{"compound": "IrCo3", "space_group": "Imm2", "system": "+1.6% biaxial strain in the (001) plane, other dimensions held", "method": "PBEsol+DMFT", "max. long-lived d moment (PM state) [μB]": 0.716, "max. instantaneous d moment [μB]": 1.626, "quasiparticle mass enhancement factor m*/mb": 2.050}
{"compound": "Nb5Ru", "space_group": "Cmmm, orthorhombic", "system": "+1.5% shear deformation between [001] and [100]", "method": "SevenNet-l3i5 (machine-learned potential)", "strain-induced change in total energy [meV/atom]": 0.266, "τ [GPa]": 0.322}
{"compound": "HfZr2S6", "space_group": "P-31m, trigonal", "method": "evGW0@r2SCAN", "calculated Eg^dir [eV]": 2.658}
{"compound": "Ba2LaCoO6", "space_group": "Fm-3m, cubic", "system": "+1% equibiaxial strain in (001)", "method": "r2SCAN meta-GGA", "spin polarization near EF [%]": -99.99, "maximum local spin moment [μB]": 1.488, "mean in-plane stress σ∥ (positive = tensile) [GPa]": 2.783}
{"compound": "CuNi5Al2", "space_group": "I4/mmm, tetragonal", "method": "r2SCAN+rVV10", "remark": "doubtful: it includes the strain energy of another functional's geometry", "enthalpy of formation [eV/atom]": -0.39}
{"compound": "CsCl-type strontium monosulfide", "system": "pressure: 4.5 GPa", "method": "AFQMC", "volume per atom [Å3/atom]": 22.3, "experiment": "SrS (Fm-3m) at ambient pressure: volume = 27.26 Å³/atom (diffraction)"}
{"compound": "C4Cl3CoO4Ge", "space_group": "R3, rhombohedral", "system": "in the C4Cl3CoO4Si lattice", "method": "r2SCAN+D3(BJ)", "elastic tensor component C33 [GPa]": 28.75, "elastic tensor component C44 [GPa]": 5.33, "ν_VRH": 0.314}
{"compound": "In2Ga3P4Sb", "space_group": "Cm", "system": "-2.4% uniaxial strain along [010]", "method": "PET-OMat-S (machine-learned potential)", "strain-induced change in total energy [meV/atom]": 4.242, "uniaxial stress σ (positive in tension) [GPa]": -2.291}
{"compound": "RuCoIr6", "space_group": "P4/mmm, tetragonal", "system": "pressure: 10 GPa", "method": "r2SCAN meta-GGA", "volume per atom [Å3/atom]": 13.4}
{"compound": "Ba3SrNi2Sb2O12", "space_group": "P-4m2, tetragonal", "system": "in the Ba3SrNi2Bi2O12 lattice", "method": "DFT (PBEsol)", "DOS near EF (about ±0.4 eV) [states/eV per atom]": 0.513, "spin polarization near EF [%]": -2.10, "maximum local spin moment [μB]": 0.072}
{"compound": "Ca2BiI", "space_group": "R-3m, rhombohedral", "method": "r2SCAN meta-GGA", "conduction-band effective mass [m_0]": 0.41}
{"compound": "Au4MnSe4", "space_group": "I-42m, tetragonal", "method": "DFT (PBEsol)", "lowest optical phonon frequency at Γ (imaginary shown as negative) [cm^-1]": 20.11}